First-principles data

Q: What does RPBE give for the (210) surface of FeB-type HfSi (Pnma) (remark: on (210), C next to Hf, H to Hf and Si)?
A: The dissociative adsorption barrier of gas-phase CH4 (RPBE) is 1.23 eV, the RPBE energy of the CH4 dissociation transition state relative to the gas-phase molecule and clean surface is 1.23 eV and the RPBE dissociative adsorption energy of CH4 (adjacent fragments) is 1.12 eV.

Task: estimate the DFT-r2SCAN result for Cr3In2Se16Ti3Tl4 (P-1).
Answer: crystallographic density Dx 5.71 g/cm3, cohesive energy (E_coh) 3.64 eV per atom and Fermi-level density of states 0.295 per eV per atom

Q: What does DFT-r2SCAN give for a neutral Ge vacancy in Ti4Ge2N3 (P63/mmc)?
A: The net moment change per monovacancy (ΔM_vac) is 0.00 μB.

Task: estimate the DFT-r2SCAN result for the LaO7SbSnSr (100) surface (Imma) (remark: may be polar).
Answer: E_surf 1.48 J/m^2

Q: What does DFT-r2SCAN give for B3O6Si (Pa-3)?
A: The bulk modulus is 4 GPa.

In the lab, Bi2O3 (monoclinic, P21/c) shows a formation enthalpy of -574 kJ/mol, or -1.19 eV/atom (298 K).
Q: What does DFT-HSE06 give for Bi2O3 (bismuth trioxide) (I213) (ISPIN = 1)?
A: The formation enthalpy is -1.02 eV per atom.

Task: estimate the DFT-r2SCAN result for the AlIrLa2O6 (112) surface (P21/c).
Answer: E_surf 1.52 J/m^2

Task: estimate the DFT-r2SCAN result for the IrPt3V2W2 (116) surface (I-4m2).
Answer: work function φ 4.78 eV

Q: What does DFT-r2SCAN give for C12Hf5Nb13Sn8 (P2/m)?
A: The magnetic moment is 0.00 μB/atom.

Q: What does DFT-HSE06 give for CsDySSe (R3m) (remark: 4f levels left out)?
A: The calculated bandgap is 2.67 eV.

Task: estimate the DFT-r2SCAN result for the Pd3Se8 (12-32) surface (R-3).
Answer: E_surf 0.38 J/m^2

As measured, SrRuO3 (orthorhombic, Pnma) has a density of 6.484 g/cm³.
Q: What does DFT-r2SCAN give for SrRuO3 (monostrontium ruthenate) (R-3)?
A: The crystallographic density Dx is 5.74 g/cm3, the E_compound − E_competing phases is 130 meV/atom and the cohesive energy (E_coh) is 5.24 eV per atom.

Q: What does DFT-HSE06 give for As2NbO10V (P4/n)?
A: The calculated smallest direct gap is 3.60 eV and the calculated band gap with SOC is 3.54 eV.

Task: estimate the r2SCAN+rVV10 result for SbSnTe3 (P21/m).
Answer: crystallographic density Dx 6.40 g/cm3, E_compound − E_competing phases 8 meV/atom, cohesive energy (E_coh) 2.93 eV per atom and Fermi-level density of states 0.47 per eV per atom

Task: estimate the DFT-r2SCAN result for AlGe2Te3Zr3 (Pmmn).
Answer: G 58 GPa and Young's modulus of elasticity 142 GPa

Q: What does DFT-r2SCAN give for NdO4Pa (R-3m) (remark: 4f moments left out)?
A: The magnetic moment is 0.00 μB/atom.

Q: What does DFT-r2SCAN give for F11NbOSn3 (P1)?
A: The formation enthalpy is -2.76 eV per atom.

Q: What does DFT-HSE06 give for CaO8S2Zn (C2/m)?
A: The calculated bandgap is 7.01 eV.

In experiments on ZnCr2O4 (Fd-3m), the bulk modulus is 183.1 GPa (spinel).
Q: What does DFT-r2SCAN give for zincochromite (zinc chromite)?
A: The bulk modulus is 200 GPa.

Q: What does DFT-PBEsol give for the MgMo3N4 (10-11) surface (P63mc)?
A: The E_surf is 2.17 J/m^2.

Task: estimate the DFT-r2SCAN result for a dilute Cu solute in alpha-ditantalum carbide.
Answer: solution energy of Cu relative to its pure element 2.76 eV, solution energy of Cu at the solubility limit 2.76 eV, relaxation volume of the Cu solute -2.6 Å³ and excess of the dissolution enthalpy at saturation over its element-referenced value 0.00 eV

Task: estimate the DFT-r2SCAN result for Au12C21Si2Ti28 (P-3).
Answer: magnetic moment 0.00 μB/atom

Q: What does DFT-r2SCAN give for W2Co3Ru3 (Pm)?
A: The V/N is 12.9 Å³/atom.

Q: What does DFT-r2SCAN give for Ge2Hf3N2 (P-3m1)?
A: The crystallographic density Dx is 11.33 g/cm3, the E_compound − E_competing phases is 172 meV/atom, the cohesive energy (E_coh) is 6.33 eV per atom and the Fermi-level density of states is 0.28 per eV per atom.

Q: What does HSEsol give for AuIn18S36Sb5 (Pm)?
A: The formation enthalpy is -0.53 eV per atom.

Task: estimate the DFT-r2SCAN result for Pt3Ga2Si4 (P-3m1).
Answer: crystallographic density Dx 9.46 g/cm3, E_compound − E_competing phases -5 meV/atom, cohesive energy (E_coh) 5.14 eV per atom and Fermi-level density of states 0.20 per eV per atom

Q: What does DFT-r2SCAN give for IrNi2O8Pt (Cmmm)?
A: The bulk modulus is 201 GPa.

Q: What does DFT-r2SCAN give for Ge2KLa4LiTe3 (P3m1)?
A: The V/N is 33.8 Å³/atom.

Task: estimate the DFT-r2SCAN result for the (201) surface of Mg3Zr4N7 (C2/m).
Answer: E_surf 1.62 J/m^2

Task: estimate the RPBE result for the Ni3Sb (010) surface (Pmmn).
Answer: ΔE_H (RPBE) -0.61 eV, ΔE_S (RPBE) -1.44 eV and hydrogen adsorption energy minus sulfur adsorption energy calculated with the RPBE functional 0.83 eV

Q: What does DFT-r2SCAN give for C6MoNb5 (Cmcm)?
A: The bulk modulus is 318 GPa.

Task: estimate the r2SCAN+rVV10 result for the CoMg2N2 (100) surface (Cmme).
Answer: E_surf 1.21 J/m^2